β-ZrSi (Cmcm) (+1.2% uniaxial strain along [010]) was studied in HLE17, where its calculated band gap equals 0.0 eV. Experiment gives unstrained ZrSi (B27, Pnma) a band gap of 0 eV (metallic, no gap). rhombohedral aluminium carbide (strained +1.8% in shear between [0001] and [11-20]) was studied in r²SCAN (remark: without LO-TO splitting), where its highest zone-center phonon equals 883 cm-1. In experiments on Al4C3 (R-3m), the highest zone-centre phonon is 864 cm⁻¹ (the highest of six Raman-active modes, at room temperature, by Raman spectroscopy, on a powder). monoclinic barium indium oxide (P21/c, No. 14) (with the lattice vectors of Ba2Bi2O5) was studied in GGA-PBEsol (remark: without LO-TO splitting), where its highest zone-center phonon equals 623 cm-1. monoclinic Cd2Hg4OSTe4 (C2, No. 5) was studied in r²SCAN, where its formation energy equals -0.3 eV/atom. Within PET-OMat-S+D3(BJ) (machine-learned potential), BeO (P42/mnm) (+1.2% biaxial strain in the (100) plane) is found to have an energy relative to the unstrained cell of 2.525 meV/atom and a mean in-plane stress, positive in tension of 4.645 GPa. Within DFT-LDA, tetragonal Y5Zn (P4/mmm, No. 123) is found to have a density of states within about 0.2 eV of the Fermi level of 1.223 states/eV per atom. Within SevenNet-l3i5+D3(BJ) (machine-learned potential), trigonal AgF6NaTi (P312, No. 149) is found to have a shear modulus (Hill average) of 10.75 GPa, a Young's modulus (Hill average) of 28.98 GPa, an elastic constant C11 of 56.78 GPa, an elastic constant C12 of 35.74 GPa, an elastic constant C13 of 20.65 GPa and an elastic constant C33 of 34.64 GPa. Within SevenNet-l3i5 (machine-learned potential), L12 Fe3Ge (+1.6% biaxial strain parallel to (001), zero out-of-plane strain) is found to have an energy relative to the unstrained cell of 5.980 meV/atom and a mean in-plane stress, positive in tension of 4.869 GPa. tetragonal AgCu3Pd2 (P4/mmm, No. 123) was studied in r2SCAN+SOC, where its volume equals 14 Å³/atom. Within HSEsol, Cu5Ga (Cmmm) (+2% biaxial strain in the (001) plane) (remark: doubtful) is found to have an energy relative to the unstrained cell of 2.046 meV/atom. orthorhombic Al3InP2Sb2 (Cmm2, No. 35) was studied in GGA-PBEsol, where its electron effective mass equals 0.18 m_e. trigonal CdGeO6Te (P312, No. 149) was studied in HSE, where its formation energy equals -1.3 eV/atom. Within AM05, tetragonal Al2Hf3Zn (P4/mmm, No. 123) is found to have a volume of 18 Å³/atom. Within GGA-PBEsol, tetragonal MoRu6Ti (P4/mmm, No. 123) is found to have a formation energy of -0.1 eV/atom. rhombohedral Mo2N3Ta (R32, No. 155) was studied in r²SCAN, where its density of states within about 0.4 eV of the Fermi level equals 0.499 states/eV per atom, its highest zone-centre vibration of the computed cell equals 554.6 cm⁻¹ and its energy of mixing from MoN and TaN in the P-6m2 structure equals -3.785 meV/atom. BiGaF6 (R-3) was studied in HSE, where its calculated band gap equals 6.4 eV. Within GGA-PBEsol, NiAs-type ScTe (P63/mmc) is found to have a volume of 25 Å³/atom. CrB-type CoY was studied in r²SCAN, where its density of states within about 0.2 eV of the Fermi level equals 0.979 states/eV per atom and its mean Fermi velocity equals 1.799 10⁵ m/s. Within PET-OMAD-S (machine-learned potential), Ca2Ru (Fm-3m) is found to have a formation energy of 0.5 eV/atom. Within GGA-PBEsol, trigonal N4NbTiV2 (P3m1, No. 156) is found to have a bulk modulus of 266 GPa. B3 magnesium telluride (+2.4% axial strain in the [110] direction) was studied in MACE-MPA-0 (machine-learned potential), where its volume equals 34 Å³/atom. Measurements on unstrained MgTe (P63mc) find a volume of 32.42 Å³/atom (diffraction). rhombohedral AlAs5GaIn3 (R3m, No. 160) was studied in GW (G₀W₀@r2SCAN), where its calculated band gap equals 0.8 eV. Within GGA-PBEsol, trigonal Cu3NaO2 (P-3m1, No. 164) (remark: without LO-TO splitting) is found to have a highest zone-center phonon of 625 cm-1. Within r2SCAN+D3(BJ), monoclinic Ba2LaO6Ta (C2/m, No. 12) ((001) in-plane biaxial strain of -3%) is found to have a calculated smallest direct gap of 4.269 eV. Within SevenNet-l3i5 (machine-learned potential), tetragonal CoNiPd2 (P4/mmm, No. 123) is found to have a volume of 13 Å³/atom. tetragonal InTa3 (P4/mmm, No. 123) (+0.8% axial strain in the [001] direction) was studied in GGA-PBEsol, where its density of states within about 0.2 eV of the Fermi level equals 0.547 states/eV per atom, its mean Fermi velocity equals 3.735 10⁵ m/s, its Drude plasma energy (mean over directions) equals 3.813 eV, its Drude plasma energy (in the basal plane) equals 4.214 eV, its Drude plasma energy (along c) equals 2.849 eV and its resistivity times mean free path, ρλ (mean over directions) equals 16.54 10⁻¹⁶ Ω m². Within r²SCAN, tetragonal beryllium selenide (P42/mnm, No. 136) (remark: without LO-TO splitting) is found to have a highest zone-center phonon of 566 cm-1. Experimentally, BeSe (F-43m) has a highest zone-centre phonon of 501 cm⁻¹ (film, Raman scattering). Within PET-OMat-S (machine-learned potential), 9R-barium ruthenium trioxide (-3.6% axial strain in the [11-20] direction) is found to have a volume of 14 Å³/atom. In experiments on unstrained BaRuO3 (R-3m), the volume is 13.78 Å³/atom (diffraction). monoclinic Ga2O5SrZn (C2, No. 5) was studied in DD-PBE0, where its calculated smallest direct gap equals 4.354 eV. Within r²SCAN, YAgTe2 (P-421m) is found to have a density of 6.266 g/cm³, a mean distance to the nearest neighbour of 2.931 Å, a lattice constant a of 7.163 Å, a lattice constant c of 4.669 Å and a mean distance from Te to its 5 nearest neighbours of 3.007 Å. In the lab, it shows a density of 6.45 g/cm³ (tetragonal, AgGdTe2 type, X-ray) and a = 7.149, c = 4.593 Å (low-temperature tetragonal, powder XRD). orthorhombic CdO5Sn2 (Cmcm, No. 63) was studied in DFT-LDA (remark: doubtful: it includes the strain energy of another functional's geometry), where its formation energy equals -1.6 eV/atom. trigonal GaInSe2 (P3m1, No. 156) (at 1 GPa) was studied in r2SCAN+D3(BJ) (remark: without LO-TO splitting), where its highest zone-center phonon equals 275 cm-1.